DFT results

formula; space group; case; lab value; method; remark; result
calcium beryllium fluoride Ca₂BeF₆; C2; -; -; r²SCAN+rVV10; -; "theoretical density 3.10 g/cm3; decomposition energy (negative if stable) 51 meV/atom; cohesive energy of the solid 5.50 eV per atom"
Na3AlP2; Ibam; -; -; LAK; -; calculated minimum direct band gap 2.42 eV
chromium vanadium bromide CrVBr₄; C2/c; transition: Néel; -; PBE force theorem, mean field; -; MFA Néel temperature from force-theorem J_ij 200 K
Ba2BiO3I; P3m1; -; -; r²SCANh; -; "calculated minimum direct band gap 4.36 eV; theoretical density 4.90 g/cm3; decomposition energy (negative if stable) 225 meV/atom"
LiRh intermetallic; Pm-3m; -; -; r2SCAN; -; cell volume per atom 12.0 Å3/atom
vanadium oxide VO; Pmmn; transition: Néel; -; r²SCAN+U fit to orders, Monte Carlo; -; T_N from exchange constants fitted to spin-configuration energies 730 K
potassium cobalt aluminum oxide K₂CoAlO₄; C2; -; -; r²SCAN+U; -; cell volume per atom 14.7 Å3/atom
Rb₂Li₂SiS₄; C222; -; -; PBE; -; "theoretical density 2.44 g/cm3; decomposition energy (negative if stable) -17 meV/atom; cohesive energy of the solid 3.62 eV per atom"
LiScSn intermetallic; P6₃/mmc; NSP calculation; -; r2SCAN; -; "shear modulus of elasticity 52 GPa; tensile modulus 121 GPa"
La2PdPtGe5As; P4mm; -; -; r2SCAN; -; cell volume per atom 20.4 Å3/atom
potassium platinum germanide KPt₂Ge₂; I4/mmm; -; -; r2SCAN; -; cell volume per atom 22.6 Å3/atom
Mn5O4F2; C2; -; -; r²SCAN+U; -; magnetic moment per atom 0.00 μB/atom
manganese iron carbide Mn₂Fe₈C; Cmmm; -; -; r2SCAN; -; bulk modulus 155 GPa
nickel manganese chloride NiMn₂Cl₆; P-1; -; -; HSE06; -; HSE06 band gap 3.27 eV
iron rhenium oxide FeRe₃O₁₂; I2₁3; -; -; r²SCAN+U; the magnetic order is undecided; magnetic moment per atom 0.31 μB/atom
Fe₂Se₂Cl₁₅; P-1; -; -; r²SCAN+rVV10; -; cell volume per atom 26.4 Å3/atom
CsSnI2Cl; Cm; -; -; HSE06; -; calculated band gap 1.04 eV
Ca2Ni3Ga; R-3m; -; -; r2SCAN; -; calculated band gap 0.00 eV
YPt₃ intermetallic; P6₃/mmc; -; YPt3 (Pm-3m): formation enthalpy -347.6 kJ/mol (direct synthesis calorimetry); PBE; -; heat of formation -0.93 eV per atom
TlSO3Cl; P21/m; -; -; rev-vdW-DF2; -; "theoretical density 4.63 g/cm3; decomposition energy (negative if stable) -6 meV/atom"
ordered SnSe₀.₅S₁.₅; Pm; -; -; r²SCAN+rVV10; -; relative mass taken up as O₂ in the first step 3.9 %
Zr₃Pd intermetallic; I-42m; -; -; r2SCAN; -; "shear modulus of elasticity 27 GPa; tensile modulus 76 GPa"
silver iron chloride Ag₃FeCl₆; P-31c; -; -; r²SCAN+rVV10; -; "largest local moment 3.91 μB; volume magnetization μ_0M 0.00 T; energy gain of the FM state over the most stable alternative spin configuration -20 meV per magnetic atom"
Li₄Ga₂GeAs₂; I-4m2; -; -; r2SCAN; -; "theoretical density 4.05 g/cm3; decomposition energy (negative if stable) 13 meV/atom; cohesive energy of the solid 2.98 eV per atom"